crystal & symmetry & system & method & remark & result & experimental value \\
\hline
Ga3SbAs2 & P3m1 & neutral Sb vacancy, 24-atom cell & hybrid DFT (HSE06) & doubtful: the step to a band edge, which was taken from another method's bands, may not hold here & calculated gap between the highest occupied and lowest unoccupied levels 0.000 eV & - \\
MoSiC2 & #186 & neutral V_Mo, 32 atoms per supercell, pure elements as reference & DFT-PBEsol & doubtful: it includes the strain energy of another functional's geometry & defect formation energy 2.70 eV & - \\
NiAs-type BiPt & - & (11-20) surface plane, 8.7 Å slab & PET-OMat-S (machine-learned potential) & - & surface energy 0.49 J m⁻² & - \\
LiSbTe2 & #164 & (11-20) surface plane, 4.3 Å slab & DFT-PBEsol & - & mean nearest-neighbour distance 2.735 angstrom; height difference between the highest and lowest nuclei in the film 2.592 angstrom; minimum interatomic distance 2.712 angstrom & - \\
VS2 & #164 & - & SevenNet-l3i5 (machine-learned potential) & doubtful: it includes the strain energy of another functional's geometry & formation enthalpy -0.82 eV/atom & - \\
CaF2-type CoSi2 & - & neutral V_Si, cell size N_atoms = 24 & WC & - & N(E) within ~0.4 eV of E_F 0.450 states/eV per atom & - \\
In2GeSiO7 & #8 & neutral V_In, 33 atoms per supercell, pure elements as reference & revPBE & doubtful: it includes the strain energy of another functional's geometry & defect formation energy 8.72 eV & - \\
Zr4PbSnBa2O12 & #38 & - & DFT-PBEsol & - & highest Gamma-point phonon wavenumber of the calculated cell 781.8 cm-1 & - \\
Fe3Co2Ni & P4/mmm & neutral Co-on-Ni antisite, 24-atom cell & DFT (LDA) & - & average outward movement of the atoms coordinating the defect site -0.002 angstrom; displacement d_max of the most displaced host atom 0.023 angstrom & - \\
InCa & #139 & - & DFT-PBEsol & - & cell length a 7.249 angstrom; c 8.306 angstrom & - \\
InBiSe3 & #11 & two-dimensional structure, number of layers: 1 & PBE+D3 & - & calculated energy gap 0.66 eV & InBiSe3 (alloy, R-3m): band gap = 0.85 eV (film, optical) \\
CdZnO2 & R3m & (11-20) surface, 3.4 Å film & DFT-PBE & - & valence band maximum below the vacuum level 5.54 eV & - \\
hcp Ag & P63/mmc & (0001) surface, 19.1 Å film & EAM (force field) & - & surface energy 0.62 J m⁻² & Ag (Fm-3m): mean surface energy = 1.1 J/m² \\
Nb2Ta2Sr5O15 & #164 & - & DFT-PBE & - & directionally averaged hole effective mass (harmonic mean) 1.436 mₑ & - \\
Pt3Se4Te2 & #156 & two-dimensional structure, number of layers: 1 & PBE+rVV10L & doubtful: it includes the strain energy of another functional's geometry & formation enthalpy -0.32 eV/atom & - \\
rhombohedral Sb & R-3m & - & DFT-PBE & doubtful & N(E) within ~0.2 eV of E_F 0.071 states/eV per atom & - \\
orthorhombic Mo2C & - & (001) surface plane, 10.4 Å slab & DFT-PBE & doubtful: it includes the strain energy of another functional's geometry & surface energy 3.30 J m⁻² & - \\
B2 CuY & - & (110) surface plane, 9.8 Å slab & DFT-PBE & - & surface energy 1.05 J m⁻² & - \\
TiSiCO6 & #3 & - & SevenNet-l3i5 (machine-learned potential) & - & formation enthalpy -2.20 eV/atom & - \\
Al3GaN4 & #26 & In_Al (site 1 of 3), substitution level 1/12 & PBEsol0 & - & calculated max. energy gap near E_F 4.964 eV; calculated gap between the highest occupied and lowest unoccupied levels 4.964 eV & Al0.75Ga0.25N (alloy, wurtzite, P63mc): band gap = 5.25 eV (film, 300 K, deep-UV photoluminescence) \\
Sc2YLaO6 & #31 & - & DFT-PBEsol & - & crystallographic density D_x 5.444 g cm⁻³; mean nearest-neighbour distance 2.128 angstrom; cell length a 7.956 angstrom; b lattice parameter 5.742 angstrom; c 5.525 angstrom; average distance from La to its 8 nearest neighbors 2.583 angstrom & - \\
ZnCdTe2 & #156 & (11-20) surface plane, 6.8 Å slab & WC & - & valence band maximum below the vacuum level 5.54 eV & - \\
Mg4TeSSe2 & #121 & - & DFT-PBE & - & directionally averaged hole effective mass (harmonic mean) 0.553 mₑ; G_Hill 16.09 GPa; E_Hill 42.85 GPa; mixing enthalpy with respect to P-4m2 Mg2SSe and P-4m2 Mg2TeSe 0.926 meV per atom; isotropic Poisson ratio (VRH) 0.331; polycrystalline longitudinal elastic wave velocity v_l 4.568 km s⁻¹ & - \\
AlInS3 & #155 & Sn_In, substitution level 1/6 & PBE+D3(BJ) & doubtful & net spin magnetisation per cell 0.249 μB; largest local magnetic moment (spin contribution) 0.055 μB & - \\